Calculated properties

[MACE-MPA-0 (machine-learned potential)] Ni5Sn intermetallic (No. 65) (remark: without LO-TO splitting): highest phonon wavenumber at q = 0 (without LO–TO splitting) = 245 1/cm
[PBEsol] yttrium cobalt boride (YCo3B2) (No. 191) (remark: without LO-TO splitting): highest phonon wavenumber at q = 0 (without LO–TO splitting) = 619 1/cm
[r²SCAN] rubidium tantalum fluoride (RbTaF6) (No. 225) (remark: without LO-TO splitting): highest phonon wavenumber at q = 0 (without LO–TO splitting) = 693 1/cm
[PBEsol] Ag2InBiCl6 (R3) (remark: without LO-TO splitting): highest phonon wavenumber at q = 0 (without LO–TO splitting) = 248 1/cm
[PET-MAD-S 1.6 (machine-learned potential)] Al2BPAs2 (No. 156) (remark: without LO-TO splitting): highest phonon wavenumber at q = 0 (without LO–TO splitting) = 654 1/cm
[PBEsol] CsBrCl2 (No. 166) (remark: without LO-TO splitting): highest phonon wavenumber at q = 0 (without LO–TO splitting) = 273 1/cm
[r²SCAN] Ba2Y2O5 (C2/m) (remark: without LO-TO splitting): highest phonon wavenumber at q = 0 (without LO–TO splitting) = 511 1/cm
[r²SCAN] Sr2MgZn intermetallic (No. 123), +1.12% shear, axes [100] and [001] (remark: without LO-TO splitting): highest phonon wavenumber at q = 0 (without LO–TO splitting) = 166 1/cm
[PBEsol] LaPbO2Br (No. 107) (remark: without LO-TO splitting): highest phonon wavenumber at q = 0 (without LO–TO splitting) = 421 1/cm
[r²SCAN] indium vanadium oxide (InVO4) (No. 63) (remark: without LO-TO splitting): highest phonon wavenumber at q = 0 (without LO–TO splitting) = 943 1/cm [experiment: highest zone-centre phonon = 918 cm⁻¹ (Raman)]
[SevenNet-0 (machine-learned potential)] InAl3NSb3 (R3m) (remark: without LO-TO splitting): highest phonon wavenumber at q = 0 (without LO–TO splitting) = 593 1/cm
[r²SCAN] zinc-blende HgTe, +1% isotropic strain within the (110) plane (remark: without LO-TO splitting): highest phonon wavenumber at q = 0 (without LO–TO splitting) = 98 1/cm [experiment: HgTe (zinc blende, F-43m): highest zone-centre phonon = 116 cm⁻¹ (film, 1.5 K, resonant Raman scattering)]
[HSE06] WPd3 (I4/mmm), +2% uniaxial strain along [110], other dimensions held (remark: without LO-TO splitting): highest phonon wavenumber at q = 0 (without LO–TO splitting) = 232 1/cm
[PBEsol] YScSn2 intermetallic (No. 38) (remark: without LO-TO splitting): highest phonon wavenumber at q = 0 (without LO–TO splitting) = 203 1/cm
[HSE06] Mg3STe2 (P-3m1), +1% biaxial strain in the (10-10) plane (remark: without LO-TO splitting): highest phonon wavenumber at q = 0 (without LO–TO splitting) = 305 1/cm
[PET-OMat-S+D3(BJ) (machine-learned potential)] InGaSe2Te (Cm), -0.75% biaxial strain in the (001) plane (remark: without LO-TO splitting): highest phonon wavenumber at q = 0 (without LO–TO splitting) = 289 1/cm
[PBEsol] RuRhGa2 intermetallic (No. 123) (remark: without LO-TO splitting): highest phonon wavenumber at q = 0 (without LO–TO splitting) = 262 1/cm
[HSE06] scheelite-type WBaO4 (remark: without LO-TO splitting): highest phonon wavenumber at q = 0 (without LO–TO splitting) = 959 1/cm [experiment: highest zone-centre phonon = 925 cm⁻¹ (spontaneous Raman)]
[HSE06] SrPt2Hg3 intermetallic (No. 191), +1.12% shear, axes [0001] and [11-20] (remark: without LO-TO splitting): highest phonon wavenumber at q = 0 (without LO–TO splitting) = 163 1/cm
[r²SCAN+rVV10] PbBrI (No. 11), +2% isotropic strain within the (100) plane (remark: without LO-TO splitting): highest phonon wavenumber at q = 0 (without LO–TO splitting) = 118 1/cm
[r²SCAN] Fe3Al2Sn intermetallic (No. 164) (remark: without LO-TO splitting): highest phonon wavenumber at q = 0 (without LO–TO splitting) = 303 1/cm
[HSEsol] LaAg2Al2 intermetallic (No. 139), under 1.5 GPa pressure (remark: without LO-TO splitting): highest phonon wavenumber at q = 0 (without LO–TO splitting) = 357 1/cm
[r²SCAN] strontium calcium telluride (SrCa2Te3) (No. 164) (remark: without LO-TO splitting): highest phonon wavenumber at q = 0 (without LO–TO splitting) = 217 1/cm
[BEEF-vdW] SnSeTe (No. 164), lattice parameters set to TiSeTe values (remark: without LO-TO splitting): highest phonon wavenumber at q = 0 (without LO–TO splitting) = 251 1/cm